Computed values

In2O5Sr2 in I-42m by MACE-MPA-0 (machine-learned potential) → volume per atom 16.8 Å³ per atom; vs measured: In2O5Sr2 (Ima2): volume 15.46 Å³/atom (diffraction)
NiAlGe in F-43m by DFT (PBEsol) → volume per atom 14.5 Å³ per atom
infinite-layer CuO2Sr in P4/mmm by MACE-MPA-0 (machine-learned potential) → volume per atom 13.6 Å³ per atom
MoN2 in P-6m2, +2.25% biaxial strain in the (0001) plane by DFT (PBEsol) → volume per atom 9.7 Å³ per atom
AuAsSe in Cm by r2SCAN+D3(BJ) → volume per atom 21.2 Å³ per atom
CNTaZr in Pmm2 by r2SCAN-L → volume per atom 11.7 Å³ per atom
F6GaKSn in P312 by mBEEF → volume per atom 16.2 Å³ per atom
AgMgZn2 in Cmmm by DFT (r2SCAN) → volume per atom 16.4 Å³ per atom
HfN3TiV in P3m1, +1.6% biaxial strain in the (0001) plane by MS-PBEl → volume per atom 10.2 Å³ per atom
AuF6Gd in R-3 by hybrid DFT (HSE06) → volume per atom 19.1 Å³ per atom
AuI2K3 in I4/mmm by hybrid DFT (HSE06) → volume per atom 44.0 Å³ per atom
Bi4Lu4Pd3Pt in P-43m by PET-OMat-S (machine-learned potential) → volume per atom 24.6 Å³ per atom
ordered Mg0.5Hg0.25Zn0.25Te0.5Se0.5 in Pmm2 by PET-OMat-S (machine-learned potential) → volume per atom 30.2 Å³ per atom
N6Ti2VZr3 in P-3m1 by DFT (PBEsol) → volume per atom 10.4 Å³ per atom
ordered InAs0.5Sb0.5 in Pmn21 by DFT (PBEsol) → volume per atom 31.3 Å³ per atom
Hf3Se2 in I4/mmm, +1% uniaxial strain along [110] by DFT (LDA) → volume per atom 20.1 Å³ per atom